First-principles data

Q: What does PBEsol give for a (0001) slab of Sb (approx. thickness 15 Å, As instead of the outermost Sb)?
A: The mean distance to the nearest neighbour is 2.862 Å, the height between the outermost atoms is 12.22 Å and the distance from a replaced site to the nearest atom of the rest of the film is 2.802 Å.

Task: estimate the PBEsol result for a two-dimensional (2D) nanosheet of alpha-PbO in #129 (2 layers thick).
Answer: ionization energy 4.3 eV

Task: estimate the LDA result for the (112̄0) face of trigonal HgZnSeTe in #156 (thickness t = 6.4 Å).
Answer: surface energy 0.3 J/m²

Task: estimate the LDA result for the neutral Si vacancy (V_Si) (site 1 of 3) in monoclinic SnSi₂Ge₃ in #8 (36 atoms per supercell, pure elements as reference) (remark: doubtful: it includes the strain energy of another functional's geometry).
Answer: formation energy 2.0 eV

Task: estimate the WC result for rhombohedral NaNdS₂ in #166.
Answer: magnetic moment 0.8 μB per atom

Task: estimate the LDA result for a sheet of WSSe in R3m (3 layers).
Answer: cleavage energy 0.3 J/m²

Task: estimate the PBEsol result for the (110) face of cubic EuB₆ in #221 (thickness t = 14.6 Å).
Answer: largest spin moment on one atom 6.642 μB

Q: What does PBE+D3(BJ) give for P substituting for Se (site 3 of 5) in Pt3TeSe5 in P3m1 (5% P) (remark: doubtful: the average over energy may be far from the value at the Fermi level itself, and can even change the other way)?
A: The density of states within about 0.4 eV of the Fermi level is 0.293 states/eV per atom.

Task: estimate the PBE+D3(BJ) result for a two-dimensional (2D) nanosheet of trigonal InGaSeTe in #156 (3 layers thick).
Answer: theoretical band gap 0.3 eV

Q: What does PBE give for the (112̄0) face of hexagonal Nb₂CO in #187 (thickness t = 4.5 Å)?
A: The surface energy is 2.5 J/m².

Task: estimate the PBE result for a neutral Hf interstitial in HfZrCN in R3m (28-atom cell, from the pure elements).
Answer: formation energy 11.2 eV

Task: estimate the PBE result for an Al dopant on a Ge site (Al_Ge) in tetragonal GeSc₂Te₄ in #119 (1 in every 5 substituted).
Answer: theoretical gap between filled and empty levels 0.000 eV

Task: estimate the PBE result for the (110) face of tetragonal AgGaS₂ (thickness t = 10.2 Å).
Answer: electron affinity 4.4 eV

Q: What does PBEsol give for the neutral O interstitial (Oᵢ) in trigonal SiC in #156 (40 atoms per supercell, pure elements as reference)?
A: The formation energy is 1.0 eV.

Q: What does PBEsol give for a C dopant on a N site (C_N) (next to 2 Mo and 4 Ti) in monoclinic Ti₄MoN₅ in #12 (1 in every 15 substituted)?
A: The substitution energy is 1.4 eV.

Q: What does PBE give for orthorhombic Zr₂Sc₄VTe₂ in #38 (remark: doubtful: it includes the strain energy of another functional's geometry)?
A: The energy of mixing from Zr6VTe2 and Sc6VTe2 in the P-62m structure is -29.15 meV/atom.

Task: estimate the PBEsol result for the neutral Zr vacancy (Vac_Zr) in C15 ZrV₂ (supercell size: 24 atoms, chemical potential limit: V-rich).
Answer: formation energy 4.0 eV

Task: estimate the PET-OMat-S (machine-learned potential) result for SrAl4 in I4/mmm.
Answer: volume 22 Å³ per atom

Task: estimate the r2SCAN+D3(BJ) result for the neutral Ti vacancy (V_Ti) in monoclinic TiS₃ in #11 (32-site supercell).
Answer: theoretical widest gap near the Fermi level 0.331 eV and theoretical gap between filled and empty levels 0.000 eV
As measured, undoped TiS3 (P21/m) has a band gap of 1.0 eV.

Task: estimate the PBEsol result for a vanadium dopant on a Te site in rhombohedral Ni₃TeO₆ in #146 (1 in every 4 substituted).
Answer: net spin moment of the cell 6.999 μB and largest spin moment on one atom 1.449 μB

Q: What does PBEsol give for a two-dimensional (2D) nanosheet of monoclinic GeSSe in #10 (3 layers thick)?
A: The work function is 5.7 eV.

Q: What does PBE0 give for a Cu dopant on a Zn site (Cu_Zn) (site 2 of 2) in trigonal MgCd₃Zn₂O₆ in #156 (Cu doping level: 16.7%)?
A: The net spin moment of the cell is 1 μB and the largest spin moment on one atom is 0.778 μB.

Task: estimate the PBEsol result for the (101̄1) face of tr3-CaSi₂ (thickness t = 16.1 Å).
Answer: work function 3.9 eV

Q: What does r2SCAN+D3(BJ) give for trigonal Mo₄SSe₇ in #156?
A: The lattice constant a is 3.285 Å and the lattice constant c is 25.84 Å.